Calculated properties

| compound | symmetry | system | measured | theory | remark | result |
|---|---|---|---|---|---|---|
| ZnS | P3m1, trigonal | - | ZnS (phase not stated): band gap 3.68 eV (bulk, approximate value) | r2SCANh+SOC | - | computed band gap 3.39 eV |
| Al2Ga2N3Sb | Cm, monoclinic | - | - | PBEsol | - | formation energy per atom -0.43 eV/atom |
| RhZr2 | I4/mmm, tetragonal | - | - | r²SCAN | - | DOS near EF (about ±0.2 eV) 0.738 states/eV per atom; Fermi-surface average of vF 3.637 10⁵ m/s |
| alpha-rhombohedral B | - | +0.8% [11-20] uniaxial strain | unstrained B (β-rhombohedral, R-3m): hole mass 1.8 m_e | TASK | - | harmonic average of the effective mass of holes over crystal directions 0.241 mₑ |
| C6H4BClF3PO2 | C2/c, monoclinic | - | - | rVV10 | - | polycrystalline shear modulus in the Voigt-Reuss-Hill approximation 3.05 GPa; isotropic Young's modulus in the Voigt–Reuss–Hill (VRH) scheme 8.13 GPa; Poisson's ratio (Hill) 0.332 |
| RhPdBaGe2 | F222, orthorhombic | 1 GPa | - | PBEsol | - | volume 20.7 Å³/atom |
| Zn3Mg2O5 | Imm2, orthorhombic | - | - | MACE-MPA-0 (machine-learned potential) | - | compression modulus 123 GPa |
| V | Im-3m | +0.75% uniaxial strain along [111] | unstrained V (Im-3m): volume 13.86 Å³/atom (diffraction) | HSE06 | - | volume 13.0 Å³/atom |
| HgCu2GeS4 | Ama2, orthorhombic | - | - | HSE06 | - | DOS near EF (about ±0.4 eV) 0.198 states/eV per atom |
| PbAt2 | P63mc, hexagonal | - | - | PBEsol | - | computed minimum direct band gap 1.458 eV |
| GaBr2 | Cm, monoclinic | with the lattice vectors of GaI2 | - | DSH | - | computed minimum direct band gap 5.879 eV |
| Pd4Au | I4/mmm, tetragonal | - | - | PBEsol | without LO-TO splitting | top zone-centre optical mode 216 cm-1 |